First-principles data

rev-vdW-DF2 run on monoclinic SeBr₃ (Cm) finished: average volume per atom = 30.9 Å³/atom
PBEsol run on monoclinic La₂Si₂O₇ (C2/m) finished: average volume per atom = 14.7 Å³/atom [expt.: La2Si2O7 (P-1): volume = 13.17 Å³/atom (diffraction)]
r2SCAN+D3(BJ) run on monoclinic C₂H₆Hg (P2₁/c) finished: average volume per atom = 10.5 Å³/atom
PBEsol run on orthorhombic SrAl₂O₄ (Ama2) finished: average volume per atom = 13.8 Å³/atom [expt.: SrAl2O4 (P21): volume = 13.71 Å³/atom (diffraction)]
HSE06 run on In3GaAl3P7 (R3m), -2% biaxial strain in the (0001) plane finished: average volume per atom = 21.9 Å³/atom
PET-OMAD-S (machine-learned potential) run on Au2MoO4 (Fd-3m) finished: average volume per atom = 14.5 Å³/atom
SCAN+rVV10 run on rhombohedral BaTiP₂ (R3̄m) finished: average volume per atom = 22.5 Å³/atom
MACE-MPA-0 (machine-learned potential) run on rhombohedral Y₃C (R3̄m), under an applied pressure of 0.5 GPa finished: average volume per atom = 25.7 Å³/atom
vdW-DF-cx run on MgCdSe2 (Amm2) finished: average volume per atom = 28.2 Å³/atom
PET-OMat-S (machine-learned potential) run on orthorhombic Fe₂Pt₂Ni₃ (Cmmm), under uniaxial strain of +0.5% in the [100] direction finished: average volume per atom = 12.4 Å³/atom
r2SCAN+rVV10 run on monoclinic Ge₂H₁₂B₂N₂ (P2₁/c), under an applied pressure of 2 GPa finished: average volume per atom = 8.3 Å³/atom
r²SCAN run on hexagonal ZnCN₂ (P6₃/mmc) finished: average volume per atom = 10.6 Å³/atom [expt.: ZnCN2 (I-42d): volume = 13.16 Å³/atom (293 K, diffraction)]
r2SCAN+rVV10 run on HgSnS (Cmcm), at 0.5 GPa finished: average volume per atom = 26.0 Å³/atom
HSE12s run on trigonal Ta₄Hf₅ (P3̄m1) finished: average volume per atom = 20.7 Å³/atom
MEAM (force field) run on bcc Pb finished: average volume per atom = 27.7 Å³/atom [expt.: Pb (Fm-3m): volume = 30.32 Å³/atom (diffraction)]
PBEsol run on trigonal Nb₄Ga₂BC (P3̄1m) finished: average volume per atom = 14.5 Å³/atom
r2SCAN+D3(BJ) run on hexagonal NbSe₂ (P6₃mc), under uniaxial strain of +0.5% in the [112̄0] direction finished: average volume per atom = 21.9 Å³/atom [expt.: unstrained NbSe2 (P-6m2): volume = 21.56 Å³/atom (diffraction)]
PBEsol run on RhRu4Ni3 (P2/m) finished: average volume per atom = 12.4 Å³/atom
PBEsol run on rhombohedral SnBeS₂ (R3̄m), under an applied pressure of 1.5 GPa finished: average volume per atom = 16.9 Å³/atom
LDA run on hexagonal Te₂Se (P6₃mc), initial space group P63mc finished: average volume per atom = 27.9 Å³/atom
MACE-MPA-0 (machine-learned potential) run on tetragonal NbCo₄Al₃ (I4/mmm), -1% biaxial strain parallel to (001) finished: average volume per atom = 12.3 Å³/atom
LDA run on W3Nb3Pt2 (Pmm2) finished: average volume per atom = 15.9 Å³/atom
r²SCAN run on monoclinic Lu₂ScAlO₆ (C2/m) finished: average volume per atom = 11.1 Å³/atom
PET-OMat-S (machine-learned potential) run on monoclinic Cr₂Ir₂CoNi (Pm) finished: average volume per atom = 12.2 Å³/atom